HSE06 gives the point defect Pb_Cu in monoclinic Cu2In2S3Te (C2, no. 5) (1 in 8) a calculated largest gap near EF of 0.971 eV and a calculated energy separation between the highest filled and lowest empty states of 0.000 eV.
HSE06 predicts that the point defect As_Sb^0 in orthorhombic Cs4Au2AsSb (Amm2, no. 38) (32-atom cell) has a calculated largest gap near EF of 1.568 eV and a calculated energy separation between the highest filled and lowest empty states of 1.568 eV.
HSE06 predicts that a neutral Al vacancy in YSc3Al2N6 (P2/m) (24-atom cell) has a calculated largest gap near EF of 0.385 eV, a calculated energy separation between the highest filled and lowest empty states of 0.000 eV, a total spin moment ms of the cell of 2.998 Bohr magnetons and a max. atomic spin moment ms of 0.451 Bohr magnetons.
HSE06 gives the point defect Cu_Zn in orthorhombic Cd2HgZnTe4 (Amm2, no. 38) (1 in 4) a calculated largest gap near EF of 1.042 eV and a calculated energy separation between the highest filled and lowest empty states of 0.000 eV.
HSE06 gives Re substituting for Ca in Ca2Ta2O7 (Fd-3m) (1 in 8) a calculated largest gap near EF of 1.655 eV, a calculated energy separation between the highest filled and lowest empty states of 1.655 eV, a total spin moment ms of the cell of 5 Bohr magnetons and a max. atomic spin moment ms of 2.748 Bohr magnetons.
GGA-PBEsol predicts that the point defect Cd_Y in monoclinic yttrium niobate (1 in 4) has a calculated largest gap near EF of 3.490 eV and a calculated energy separation between the highest filled and lowest empty states of 0.000 eV. In the lab, undoped YNbO4 (C2/c) shows an optical gap of 4.3 eV (luminescence excitation spectrum).
HSE06+D3(BJ) gives the point defect S_Si in trigonal InSiTe3 (P-31m, no. 162) (1 in 6) a calculated largest gap near EF of 0.301 eV and a calculated energy separation between the highest filled and lowest empty states of 0.301 eV.
GGA-PBEsol gives a vanadium-for-Cr substitution in scheelite-type strontium chromate (1 in 4) a calculated largest gap near EF of 2.236 eV and a calculated energy separation between the highest filled and lowest empty states of 0.000 eV. In experiments on undoped SrCrO4 (P21/c), the band gap is 2.44 eV (powder, UV-visible diffuse reflectance).
HSE06 gives Pt substituting for Y in rock-salt YN (Fm-3m) (1 in 16) a calculated largest gap near EF of 0.478 eV, a calculated energy separation between the highest filled and lowest empty states of 0.000 eV, a total spin moment ms of the cell of 1 Bohr magnetons and a max. atomic spin moment ms of 0.639 Bohr magnetons. In experiments on undoped YN (Fm-3m), the band gap is 1.5 eV.
HSE06 predicts that the point defect Sb_In (next to 2 P and 2 Te) in tetragonal AgIn3P2Te2 (P-4m2, no. 115) (1 in 12) has a calculated largest gap near EF of 0.244 eV and a calculated energy separation between the highest filled and lowest empty states of 0.244 eV.
GGA-PBEsol predicts that the point defect Sb_Te (next to 3 Pb and 3 Sn) in rhombohedral Pb3SnTe4 (R-3m, no. 166) (1 in 16) has a calculated largest gap near EF of 0.210 eV and a calculated energy separation between the highest filled and lowest empty states of 0.000 eV.
MS2 gives Al substituting for Sn in TiSnTe4 (I-4) (1 in 5) a calculated largest gap near EF of 0.319 eV and a calculated energy separation between the highest filled and lowest empty states of 0.000 eV.
HSE06 gives the point defect Se_P (site 4 of 10) in triclinic BaSi7P10 (P1, no. 1) (5% Se) a calculated largest gap near EF of 1.213 eV and a calculated energy separation between the highest filled and lowest empty states of 0.000 eV.
M06-SX gives the point defect Zn_In in hexagonal gadolinium indate (P63cm, no. 185) (1 in 6) a calculated largest gap near EF of 2.570 eV, a calculated energy separation between the highest filled and lowest empty states of 1.024 eV, a total spin moment ms of the cell of 41 Bohr magnetons and a max. atomic spin moment ms of 6.891 Bohr magnetons.
HSE06+D3(BJ) gives trigonal ZrSn4S4Se6 (P3m1, no. 156) a calculated largest gap near EF of 1.163 eV and a calculated energy separation between the highest filled and lowest empty states of 1.163 eV.
HSE06 gives the point defect v_Na^0 in monoclinic CsNaHgTe2 (C2/m, no. 12) (30-atom cell) a calculated largest gap near EF of 2.002 eV, a calculated energy separation between the highest filled and lowest empty states of 0.000 eV, a total spin moment ms of the cell of 1 Bohr magnetons and a max. atomic spin moment ms of 0.151 Bohr magnetons.